Experimentally, Ag2MoO4 (Fd-3m) has a static permittivity of 8.08 (ceramic, microwave frequency, sintered at 450 °C).
Task: estimate the r²SCAN+rVV10 result for silver(I) molybdate [Fd-3m, no. 227].
Answer: ε(0) 9

Task: estimate the PBE+D3 result for ZnMn2O4 [I41/amd] (remark: in its own antiferromagnetic order).
Answer: magnetic moment 0.0 Bohr magnetons per atom

Experimentally, KNiF3 (Pm-3m) has a shear modulus of 45.6 GPa (perovskite, 298 K, Hill average of measured single-crystal constants, ultrasonic pulse) and a Poisson's ratio of 0.273 (cubic perovskite, 298 K, Hill average of measured single-crystal elastic constants, ultrasonic pulse).
Task: estimate the r²SCAN+rVV10 result for perovskite potassium nickel trifluoride [Pm-3m, no. 221].
Answer: orientation-averaged shear modulus G 48.5 GPa, isotropic Young's modulus 124 GPa, aggregate Poisson's ratio 0.280, C$_{11}$ 182 GPa, C$_{12}$ 50.0 GPa and C$_{13}$ 50.0 GPa

Experiment gives Tl2Hg3Se4 (C2/c) a volume of 27.26 Å³/atom (293 K, diffraction).
Q: What does GGA-PBEsol give for Tl$_{2}$Hg$_{3}$Se$_{4}$ [C2/c, no. 15]?
A: The cell volume per atom is 27 Å³ per atom.

Q: What does optB86b-vdW give for NbIr [P4/mmm]?
A: The C$_{33}$ is 459 GPa, the C$_{44}$ is 139 GPa and the C$_{66}$ is 49.7 GPa.

In the lab, HoFeO3 (Pnma) shows a volume of 11.22 Å³/atom (diffraction).
Task: estimate the PBE+D3 result for holmium orthoferrite (HoFeO$_{3}$).
Answer: cell volume per atom 11 Å³ per atom

In the lab, CuGaO2 (R-3m) shows a volume of 11.32 Å³/atom (diffraction).
Task: estimate the HSE result for delafossite CuGaO2 [R-3m].
Answer: cell volume per atom 11 Å³ per atom

Task: estimate the r²SCANh result for Cs$_{2}$AgF$_{4}$ [Cmce, no. 64].
Answer: spin moment of silver 0.59 μ_B

Experimentally, Al (Fm-3m) has a shear modulus of 26 GPa (typical value), a Young's modulus of 70 GPa (bulk), a Poisson's ratio of 0.34 (bulk), a C11 of 108.2 GPa (single crystal, 293 K, isothermal) and a C12 of 61.3 GPa (cubic, single crystal, 298 K).
Task: estimate the LAK result for α-aluminum.
Answer: orientation-averaged shear modulus G 47.3 GPa, isotropic Young's modulus 122 GPa, aggregate Poisson's ratio 0.291, C$_{11}$ 153 GPa, C$_{12}$ 69.2 GPa and C$_{13}$ 69.2 GPa

Q: What does r²SCAN0 give for Hf$_{2}$Au [I4/mmm, no. 139]?
A: The formation energy is -0.5 eV atom⁻¹.

Experimentally, Cu4O3 (I41/amd) has an ordered moment of 0.46 μB (for Cu, on Cu²⁺, the only magnetic site, by neutron diffraction, on a natural single crystal).
Q: What does rVV10 give for Cu$_{4}$O$_{3}$ [I4$_{1}$/amd, no. 141]?
A: The spin moment of copper is 0.43 μ_B.

Experiment gives As2Te3 (C2/m) a formation enthalpy of -38 kJ/mol.
Q: What does vdW-DF3-opt2 give for α-As2Te3 [C2/m]?
A: The formation energy is 0.0 eV atom⁻¹.